Hf2Nb3BeGeSi2 (Pnma) / PBEsol / ΔE_f: -0.72 eV atom⁻¹
Ti8Co15Si8 (F-43m), elements: metals / r2SCAN / lowest formation energy of an A_B + B_A antisite defect pair: 2.40 eV
ZrMo3N6 (P63/mcm) / PBEsol / volume per atom: 10.2 A^3/atom
iron gallium telluride (Fe3GaTe2) (P63/mmc) / r2SCAN (remark: the magnetic order is undecided) / largest local moment: 2.84 Bohr magnetons / saturation magnetisation μ_0M_s: 0.69 T / magnitude of the spin polarisation of the Fermi-level density of states: 13 % / FM stabilisation energy against the most favourable competing order: 0.0 meV per magnetic atom; vs measured: ordered moment = 1.76 μB (for Fe, 2 K, saturation magnetisation), saturation moment per atom = 0.8039 μB (hexagonal layered, 2 K, SQUID magnetometry)
Cr2Sn3O8(P2O7)2 (P-1) / G₀W₀@r²SCAN / theoretical QP gap at the G0W0 level: 4.73 eV
Li2GeI4 (R-3m) / r²SCAN+rVV10 / modulus of elasticity in shear: 7 GPa / tensile modulus: 18 GPa
Cs3Cu2Cl5 (Pnma) / HSE06 / theoretical direct band gap: 4.24 eV / theoretical SOC-corrected band gap: 4.22 eV
Cr7C5 (Pnma) / PBEsol / volume per atom: 8.5 A^3/atom